First-principles data

Calculations on arsenic on the bismuth site in indium bismuthide [P4/nmm] (1 of 16 replaced) with DFT (PBEsol) yield a unit-cell edge length a of 4.875 Å, a unit-cell edge length c of 4.873 Å, a mean dopant-site bond length (CN = 4) of 2.837 Å and a volume change per atom of -1.088 %.
Calculations on Zr8Ir5RhCo2 [Cm] with SevenNet-l3i5 (machine-learned potential) yield a ΔE_f of -0.72 eV per atom.
Calculations on the (100) surface of Mg2TaN3 [Cmc21] (5.1 Å film) with r2SCAN meta-GGA yield an electron affinity (EA) of 1.96 eV.
With DFT (PBEsol), we obtain for zinc on the aluminum site (site 3 of 3) in Cu4Al3 [R3m] (dopant: Zn, 16.7%) an electronic DOS in a window of about ±0.4 eV centered on the Fermi energy of 0.284 states/eV per atom.
With HSE06 hybrid DFT, we obtain for Ti2GeO6 [C2/c] (remark: doubtful: it includes the strain energy of another functional's geometry) a ΔE_f of -2.66 eV per atom.
Calculations on carbon on the phosphorus site in BaIrP [P2_13] (1 of 16 replaced) with r2SCAN meta-GGA yield a unit-cell edge length a of 6.473 Å, a mean dopant-site bond length (CN = 3) of 2.044 Å and a volume change per atom of -1.302 %.
With PET-OMAD-S (machine-learned potential), we obtain for a neutral La vacancy in SrLaRu2Si2 [P4mm] (24-atom cell, from the pure elements) an E_form of 2.66 eV.
Calculations on a neutral niobium-on-tantalum antisite in TaNbRu4Co2 [P4/mmm] (supercell of 32 atoms) with BEEF-vdW yield an electronic DOS in a window of about ±0.4 eV centered on the Fermi energy of 1.090 states/eV per atom.
Calculations on Ga2Al3As4Sb [Imm2] with HISS yield a calculated E_g (direct) of 1.824 eV and a hole effective mass (harmonic mean over directions) of 0.230 m_e.
Calculations on germanium on the silicon site (site 1 of 3) in Co2Ni3Si10 [I4/mmm] (dopant: Ge, 10%) with MS1 yield an electronic DOS in a window of about ±0.4 eV centered on the Fermi energy of 0.172 states/eV per atom.
With HSE06 hybrid DFT, we obtain for the (100) surface of CsPbCl2Br [P4/mbm] (7.7 Å film) a calculated E_g (direct) of 3.629 eV. Experimentally, bulk CsPbCl2Br (alloy, Pnma) has a band gap of 2.88 eV.
With HISS, we obtain for FrAgSnF6 [P312] a polycrystalline shear modulus in the Voigt-Reuss-Hill approximation of 6.54 GPa, a polycrystalline Young's modulus (Hill) of 17.67 GPa, a C11 of 35.71 GPa, a C12 of 24.85 GPa, a C13 of 12.40 GPa and a C33 of 20.82 GPa.
Calculations on the (1 1 0) facet of Ti2RuNi2Al5 [P4/mmm] (8.2 Å slab) with SOGGA yield an electronic DOS in a window of about ±0.2 eV centered on the Fermi energy of 0.648 states/eV per atom.
With DFT-LDA, we obtain for the (1 1 0) facet of Sc6S5 [C2/m] (5.2 Å slab) (remark: doubtful: it includes the strain energy of another functional's geometry) a γ_surf of 1.41 J/m².
With DFT (PBEsol), we obtain for a neutral Au interstitial in Sr2Au4InGa3 [P-4m2] (30-atom cell) an electronic DOS in a window of about ±0.4 eV centered on the Fermi energy of 0.410 states/eV per atom.
With r2SCAN meta-GGA, we obtain for a neutral rhodium monovacancy in Zr4RuRh [P4/mmm] (supercell of 24 atoms) an average nearest-neighbor outward relaxation at the defect site of -0.021 Å and a largest atomic shift in the host crystal of 0.064 Å.